| Formula | Symmetry | Theory | Result | lab value |
|---|---|---|---|---|
| Sr<sub>2</sub>FePtO<sub>6</sub> | P2<sub>1</sub>/c | r2SCAN+U | saturation magnetization 0.57 T; spin polarisation at the Fermi level -98 % | - |
| CrTeBr | P3m1 | r2SCAN+rVV10 | saturation magnetization 0.44 T | - |
| Ca<sub>2</sub>NiO<sub>4</sub> | I4/mmm | r²SCAN | saturation magnetization 0.012 T | - |
| Sr4Ti4O11 | Amm2 | r2SCAN+U | saturation magnetization 0.096 T; spin polarisation at the Fermi level 97 % | - |
| La<sub>3</sub>N<sub>2</sub> | P-3m1 | r2SCAN+rVV10 | saturation magnetization 0.073 T; spin polarisation at the Fermi level -17 % | - |
| Ca3CoRhO6 | R-3c | r²SCAN | saturation magnetization 0.36 T | saturation moment per atom = 0.3636 μB (in a saturating field, field-induced saturation magnetisation) |
| Ba2PtGa | R3m | r2SCAN+rVV10 | saturation magnetization 0.060 T; spin polarisation at the Fermi level -15 % | - |
| RbHg2NpBr8 | P-1 | r2SCAN+rVV10 | saturation magnetization 0.11 T | - |
| BaMo<sub>2</sub>(PO<sub>4</sub>)<sub>3</sub> | R-3c | r²SCAN | saturation magnetization 0.23 T; spin polarisation at the Fermi level 100 % | - |
| UHTeBr | R3m | r2SCAN+rVV10 | saturation magnetization 0.24 T; spin polarisation at the Fermi level 100 % | - |
| ZnNi<sub>2</sub>O<sub>4</sub> | I4<sub>1</sub>/a | r²SCAN | saturation magnetization 0.34 T | - |
| C2H7FeO8P | P21/c | r2SCAN+U+rVV10 | saturation magnetization 0.15 T | - |
| GdAl2Si2 | P-3m1 | r²SCAN | saturation magnetization 0.83 T; spin polarisation at the Fermi level 18 % | - |
| half-Heusler MnNiSb | F-43m | r²SCAN | saturation magnetization 0.93 T; spin polarisation at the Fermi level 56 % | saturation magnetisation = 0.84 T (cubic, 298 K) |
| Sr<sub>6</sub>NiIr | C2/m | r2SCAN+rVV10 | saturation magnetization 0.003 T; spin polarisation at the Fermi level -2 % | - |